Calculated properties

Crystal & Space group & Case & Functional & Remark & Result & measured \\
\hline
orthorhombic CoB & Cmcm & +2.4% uniaxial strain along [100], other dimensions held & DFT (PBE) & - & total density of states (TDOS) at EF 0.370 states/eV per atom; avg. Fermi velocity vF 3.034 10⁵ m/s; total energy per atom referenced to zero strain 5.482 meV per atom; uniaxial normal stress (compression negative) 9.161 GPa & - \\
NiAs-type SnPt & - & - & WC & - & total density of states (TDOS) at EF 0.388 states/eV per atom; avg. Fermi velocity vF 9.397 10⁵ m/s & - \\
TaMoS3Se & P3m1 & -0.5% biaxial strain in the (0001) plane & r2SCAN+D3(BJ) & - & calculated VBM–CBM gap 0.00 eV & - \\
rhombohedral V₂PbCa₂O₈ & R3m & - & PBE+U & - & net magnetization 0.00 μB/atom & - \\
SnBa₃O₄ & - & free-standing 2D crystal & DFT (PBE) & doubtful & EA 2.31 eV & - \\
orthorhombic Ti₃HfO₈ & C222 & +1.5% uniaxial strain along [100] & SCAN & doubtful & mh* (harmonic average over directions) 2.307 m_e & - \\
rhombohedral NiMnNa₂F₆ & R3̄ & - & DFT (r2SCAN) & - & largest local magnetic moment (spin contribution) 4.580 μB & - \\
CoNi3Si8 & Cmmm & +1.6% uniaxial strain along [010], other dimensions held & DFT (PBE) & - & D(E) averaged from about 0.4 eV below to about 0.4 eV above EF 0.207 states/eV per atom & - \\
tetragonal Zr₂NbO₆ & I4/mmm & - & LAK & - & D(E) averaged from about 0.2 eV below to about 0.2 eV above EF 0.533 states/eV per atom & - \\
monoclinic Al₃AgLi₂O₆ & C2/m & -1.6% biaxial strain in the (001) plane & DFT (PBE) & - & cell volume per atom 9.3 Å³ per atom & - \\
trigonal Al₂Hf₄CO & P3̄m1 & - & DFT (PBE) & - & total density of states (TDOS) at EF 0.436 states/eV per atom & - \\
hcp Co & P6₃/mmc & - & DFT (PBEsol) & without LO-TO splitting & highest Γ-point phonon frequency 270 cm⁻¹ & - \\
cubic IrMn₃N & Pm3̄m & +0.5% biaxial strain in the (001) plane & SevenNet-0 (machine-learned potential) & - & total energy per atom referenced to zero strain 0.186 meV per atom; half-trace of the in-plane stress tensor (compression negative) 0.512 GPa & - \\
monoclinic Pb₂CGe & Cm & - & PET-MAD-S 1.6 (machine-learned potential) & - & E_f 0.92 eV atom⁻¹ & - \\
cubic Lu₂MgS₄ & Fd3̄m & - & DFT (PBEsol) & - & cell volume per atom 22.9 Å³ per atom & volume 23.44 Å³/atom (diffraction) \\
orthorhombic TiSi & Cmmm & +1.5% biaxial strain in the (001) plane & DFT (PBEsol) & - & cell volume per atom 14.4 Å³ per atom & - \\
In3AlSb4 & Cm & - & PBE0 & doubtful: it includes the strain energy of another functional's geometry & total energy with respect to the Cm configuration with 42% unlike-atom pairs 5.459 meV per atom & - \\
rhombohedral CoPtOSe & R3m & -3.6% biaxial strain in the (10-10) plane & PET-OMAD-S (machine-learned potential) & - & cell volume per atom 13.0 Å³ per atom & - \\
Fe2CoPd2Ni3 & C2/m & - & rev-vdW-DF2 & - & D(E) averaged from about 0.2 eV below to about 0.2 eV above EF 0.755 states/eV per atom; degree of spin polarisation around EF -62.88 %; largest local magnetic moment (spin contribution) 2.873 μB & - \\
Mn4NiZn5 & Cmmm & - & PET-OMat-S (machine-learned potential) & - & cell volume per atom 13.3 Å³ per atom & - \\
hexagonal Ta₃SeI₇ & P6₃mc & - & PET-MAD-S 1.6+D3(BJ) (machine-learned potential) & - & cell volume per atom 30.8 Å³ per atom & - \\
monoclinic GeSi₂N₄ & P2₁/m & -2% biaxial strain in the (001) plane & GFN1-xTB (tight binding) & - & total energy per atom referenced to zero strain 9.179 meV per atom; half-trace of the in-plane stress tensor (compression negative) -6.315 GPa & - \\
orthorhombic PdNbSi₂ & Pmma & - & DFT (PBEsol) & - & volumetric mass density 7.205 g/cc; mean nearest-neighbor separation 2.526 Å; lattice constant a 7.048 Å; b 3.604 Å; length of lattice vector c 4.636 Å; average nearest-neighbor distance at the 7-coordinate Nb site 2.662 Å & - \\
SiSn & Imm2 & - & DFT (PBE) & - & min. optical phonon freq. at Γ (imag. as negative) 44.66 cm⁻¹ & - \\